* NbMo₅ (No. 12): PET-MAD-S 1.6 (machine-learned potential) incompressibility 165 GPa
* L12 Ni₃Ge: r2SCAN incompressibility 213 GPa
* NaAuC₂ (No. 187): PBEsol incompressibility 41 GPa
* Mn₃Co (No. 225): PET-OMat-S (machine-learned potential) incompressibility 101 GPa
* GeSSe (P21/c): SevenNet-l3i5+D3(BJ) (machine-learned potential) incompressibility 16 GPa
* TaMo₃Se₆Te₂ (No. 187): rVV10 incompressibility 44 GPa
* Y₅ScP₂As₃Sb (No. 8): PET-OMat-S (machine-learned potential) incompressibility 73 GPa
* LuCuO₂ (No. 166): MACE-MPA-0 (machine-learned potential) incompressibility 130 GPa
* YErNi₆Si₄ (No. 191): PET-OMat-S (machine-learned potential) (remark: not the ground state) incompressibility 152 GPa
* TaAlCu4 (F-43m): PET-OMat-S (machine-learned potential) incompressibility 158 GPa
* Mg₄SnTeSe₄ (No. 8): PET-OMat-S (machine-learned potential) incompressibility 31 GPa
* zirconia (ZrO₂) (No. 60): PBEsol incompressibility 113 GPa [expt.: ZrO2 (P21/c): bulk modulus 187 GPa (single crystal, average of single-crystal elastic constants from Brillouin scattering)]
* Hf5Fe4Zn (P4/mmm): PBEsol incompressibility 170 GPa
* Sr3Ti2O6 (I4/mmm): PBEsol incompressibility 126 GPa
* AcScTeO₆ (No. 149): PBEsol incompressibility 125 GPa
* Co₂PtNiCu₄ (No. 156): MACE-MPA-0 (machine-learned potential) incompressibility 161 GPa